Calculated properties

niningerite (magnesium sulphide) by PBE => atomic volume 17.9 Å^3/atom; vs measured: volume = 17.61 Å³/atom (diffraction)
ZrTaIr2Si2 [Pmn21] by PET-OMat-S (machine-learned potential) => bulk modulus B0 223 GPa